DFT results

crystal	symmetry	system	method	remark	result	lab value
rhombohedral AgGaO2	No. 160	-	DFT-PBE	-	atomic volume 12.1 Å^3/atom	AgGaO2 (Pna21): volume 13.59 Å³/atom (293 K, diffraction)
ordered W0.5Mo0.5S2	-	freestanding sheet, ε_biax = +2% in plane	DFT-HSE06	-	computed band-gap energy 1.76 eV	-
Mo2S3Se	-	sheet	vdW-DF-cx	doubtful	E_vac − E_VBM 6.06 eV	-
hexagonal Cs5NaSe3	No. 189	-	PET-OMAD-S (machine-learned potential)	-	atomic volume 43.8 Å^3/atom	-
Bi2CrFeO6	R3	-	PBE+U	-	largest atomic spin magnetic moment 4.280 μ_B	-
rock salt AlSb	No. 225	-	revTPSS	-	density of states within about 0.2 eV of the Fermi energy 0.554 states/eV per atom; Fermi velocity averaged over the Fermi surface 8.952 10⁵ m/s; ΔE relative to the ZB phase 129.8 meV atom⁻¹	-
monoclinic PdMnTe2Se2	No. 10	-	DFT (LDA)	-	density of states within about 0.2 eV of the Fermi energy 0.557 states/eV per atom; spin polarization ratio near the Fermi energy -30.67 %; largest atomic spin magnetic moment 2.502 μ_B	-
monoclinic GeSi2N4	No. 6	(100) in-plane biaxial strain of -2%	HSE06@PBE	-	computed minimum direct band gap 5.487 eV	-
orthorhombic NbTiGe2	No. 47	-	PET-OMat-S (machine-learned potential)	-	bulk modulus B 133 GPa	-
L12 Fe3Ga	-	-	DFT-PBE	doubtful	spin polarization ratio near the Fermi energy -56.11 %	-
orthorhombic ordered Cd0.5Zn0.5S0.5Se0.5	No. 25	-	DFT-PBEsol	doubtful	total (electronic + ionic) dielectric constant 10.4	-
SnGe	P63mc	+1.2% uniaxial strain along [0001]	MACE-MPA-0 (machine-learned potential)	-	atomic volume 28.8 Å^3/atom	-
tetragonal InBP2	No. 115	-	DFT-PBEsol	-	density of states within about 0.2 eV of the Fermi energy 0.083 states/eV per atom	-
cubic ordered Hf0.5Zr0.5	No. 221	-	PET-OMat-S (machine-learned potential)	-	formation energy 0.15 eV/atom	-
cubic HfFe2	No. 227	-	DFT-r2SCAN	-	magnetic moment per atom 1.22 μB per atom	saturation moment per atom 0.973 μB (MgCu2 type)
orthorhombic CuFeCoAu	No. 25	+1.6% biaxial strain in (001), no Poisson relaxation	DFT-PBE	-	average nearest-neighbour interatomic distance 2.554 angstrom; shortest Au nearest-neighbour distance 2.709 angstrom; longest center-to-vertex distance in the Au coordination polyhedron 3.074 angstrom	-
tetragonal LiMnAs	No. 129	uniaxially strained by -1% along [110]	PET-OMat-S (machine-learned potential)	-	atomic volume 14.8 Å^3/atom	-
trigonal ordered Ga0.5Al0.5Bi	No. 156	-	HSE06+D3(BJ)	-	computed band-gap energy 0.00 eV	-
B2 TiPt	Pm-3m	-	DFT-PBE	-	atomic volume 16.0 Å^3/atom	volume 16.26 Å³/atom (diffraction)
orthorhombic AlAs	No. 63	-	DFT (LDA)	-	density of states within about 0.4 eV of the Fermi energy 0.363 states/eV per atom	-
hexagonal ZrNiCu	No. 189	uniaxially strained by -0.75% along [1-100]	DFT-PBE	-	atomic volume 15.1 Å^3/atom	-
CsCl-type TlBr	Pm-3m	-	DFT-PBEsol	-	computed band-gap energy 1.82 eV	band gap 2.8 eV
orthorhombic SrSnO3	No. 62	uniaxially strained by -1% along [010]	DFT-PBE	-	longest center-to-vertex distance in the Sr coordination polyhedron 2.883 angstrom; strain averaged over the two transverse directions 0.278 %	-
orthorhombic HfZrN	No. 65	[010] axis strained by +2%, remaining dimensions unchanged	PET-OMat-S (machine-learned potential)	-	strain energy 5.534 meV atom⁻¹; stress along the uniaxial loading direction (positive for tension) 5.440 GPa	-